Simulation summary

Calculations on isoferroplatinum (FePt3) with BEEF-vdW yield a lattice parameter a of 3.933 angstrom. In the lab, it shows a = 3.864 Å (diffraction).
With r2SCAN0, we obtain for orthorhombic holmium orthoferrite a ΔEf of -3.07 eV atom⁻¹. Experiment gives HoFeO3 (Pnma) a formation enthalpy of -1364 kJ/mol, or -2.828 eV/atom (298.15 K, solid-state electrochemical cells and DSC).
Calculations on trirutile nickel tantalate (using the r2SCAN+U-optimized structure) with G0W0 from r2SCAN+U yield a calculated energy gap of 4.43 eV.
Calculations on monoclinic arsenic tritelluride with optB86b-vdW yield a lattice parameter a of 14.340 angstrom, a lattice constant b of 4.064 angstrom, a c of 9.868 angstrom and a β of 96.09 degrees. Experimentally, As2Te3 (C2/m) has a = 14.337, b = 4.015, c = 9.887 Å (powder diffraction, on the paper's own axes).
With PBE+D3, we obtain for andradite (Ca3Fe2Si3O12) a calculated energy gap of 0.98 eV.
Calculations on C15 ZrZn2 with MS2 yield a ΔEf of -0.36 eV atom⁻¹. In experiments on it, the formation enthalpy is -148 kJ/mol (298 K).
With HLE17, we obtain for Fe2B2O5 (iron pyroborate) [P-1] (using the r2SCAN+U-optimized structure) a calculated energy gap of 1.33 eV. Measurements on it find a band gap of 3.6 eV (absorption edge from diffuse reflectance).
With optB86b-vdW, we obtain for double perovskite barium nickel tungstate a spin magnetic moment of Ni of 1.55 Bohr magnetons. Experimentally, it has an ordered moment of 2.3 μB (perovskite, for Ni, neutron diffraction).
With rev-vdW-DF2, we obtain for pyrite cobalt disulfide a spin magnetic moment of Co of 0.86 Bohr magnetons. In experiments on CoS2 (Pa-3), the ordered moment is 0.882 μB (pyrite type, single crystal, for Co, 20 K, unpolarised neutron diffraction).
With DFT (LDA), we obtain for CrOCl (chromium(III) oxychloride) [Pmmn] a lattice parameter a of 3.083 angstrom, a lattice constant b of 3.795 angstrom and a c of 7.504 angstrom. Measurements on CrOCl (Pmmn) find a = 3.179 Å (on the paper's own axes).
With DFT-r2SCAN, we obtain for C15 LaPt2 [Fd-3m] an atomisation energy per atom of 6.24 eV atom⁻¹.
With rVV10, we obtain for Be (beryllium) [P63/mmc] a lattice parameter a of 2.252 angstrom and a c of 3.554 angstrom. Experiment gives it a = 2.285, c = 3.581 Å (hcp, 291 K).